{"compound": "CsCaH₃", "space_group": "Pm3̄m", "system": "+2% biaxial strain in the (111) plane, other dimensions held", "method": "CHGNet 0.3.0 (machine-learned potential)", "energy difference ΔE with respect to the unstrained lattice [meV/atom]": 2.122, "average in-plane normal stress (+ tensile, − compressive) [GPa]": 0.809}
{"compound": "vacancy-ordered double perovskite Cs₂TeCl₆", "space_group": "Fm3̄m", "system": "-1.6% uniaxial strain along [110]", "method": "PBE", "mean atomic volume [A^3/atom]": 34.4, "lab value": "unstrained Cs2TeCl6 (Fm-3m): volume = 31.65 Å³/atom (diffraction)"}
{"compound": "α-LiAlO2", "space_group": "R-3m", "system": "-0.5% uniaxial strain along [0001]", "method": "PBEsol", "remark": "without LO-TO splitting", "top zone-centre optical mode [1/cm]": 715}
{"compound": "HfGe₂", "space_group": "Cmcm", "system": "+1% biaxial strain in the (001) plane", "method": "PET-OMAD-S (machine-learned potential)", "energy difference ΔE with respect to the unstrained lattice [meV/atom]": 1.805, "average in-plane normal stress (+ tensile, − compressive) [GPa]": 1.667}